Computed values

| crystal | space group | case | theory | result | lab value |
|---|---|---|---|---|---|
| orthorhombic Cl6NS2Sb | Immm, no. 71 | - | HSE06+D3 | computed band gap 3.0 eV | - |
| monoclinic intermetallic AgNi3Sn3 | Cm, no. 8 | - | PET-OMat-S (machine-learned potential) | G_H 35.22 GPa; E_Hill 94.44 GPa; Voigt-Reuss-Hill Poisson ratio ν_VRH 0.341; aggregate compressional wave velocity V_P 4.125 km s⁻¹; transverse elastic wave velocity in the polycrystal 2.027 km s⁻¹; θ_D from the mean sound velocity 260.0 K | - |
| cubic intermetallic ZrPd7 | Fm-3m, no. 225 | at 3 gigapascals | SevenNet-l3i5 (machine-learned potential) | aggregate compressional wave velocity V_P 5.034 km s⁻¹; transverse elastic wave velocity in the polycrystal 2.336 km s⁻¹; θ_D from the mean sound velocity 312.4 K | - |
| cubic CsAu (cesium auride) | Pm-3m, no. 221 | at 4 gigapascals | rSCAN | hole eff. mass (directional harmonic avg.) 0.107 m0 | - |
| trigonal hafnium zirconium lead arsenide (HfZr3Pb2As2) | P3m1, no. 156 | constrained to the HfZr3Sb2As2 lattice | optB86b-vdW | average DOS within approximately ±0.2 eV of the Fermi level 0.789 states/eV per atom | - |
| orthorhombic ordered Mg0.5Hg0.5Te | Pmn21, no. 31 | +0.75% [010] uniaxial strain | HSE06 | d_max from Hg to its first coordination shell 2.855 angstrom; mean strain normal to the load axis -0.242 % | - |
| trigonal GeSi5 | P-3m1, no. 164 | +1% [0001] uniaxial strain | Tersoff (force field) | lowest Γ-point phonon frequency excluding acoustic modes (imaginary reported as negative) 64.66 1/cm | - |
| tetragonal intermetallic TiCr2Pd9 | P4/mmm, no. 123 | - | PBEsol | average DOS within approximately ±0.4 eV of the Fermi level 0.952 states/eV per atom; spin polarisation near the Fermi level 48.18 %; G_H 83.47 GPa; E_Hill 218.9 GPa; elastic stiffness c11 260.9 GPa; elastic stiffness c12 166.1 GPa | - |
| monoclinic Ga2S3 (gallium sesquisulfide) | Cm, no. 8 | - | MACE-MPA-0 (machine-learned potential) | atomic volume 25 Å3/atom | Ga2S3 (Cc): volume 21.34 Å³/atom (294 K, diffraction) |
| orthorhombic intermetallic SrCd6ZnAg3 | Amm2, no. 38 | at 6 gigapascals | r2SCAN | computed band gap 0.0 eV | - |
| triclinic As2Ba2MnNNi | P1, no. 1 | magnetic moments in a 120° spiral | r2SCAN | average DOS within approximately ±0.4 eV of the Fermi level 0.380 states/eV per atom; maximum atom-resolved spin moment 2.663 μB | - |
| CuCl2 | - | sheet, +2.4% uniaxial strain in its plane, at right angles to a shortest lattice vector | r2SCAN+D4 | ionization potential 7.1 eV | - |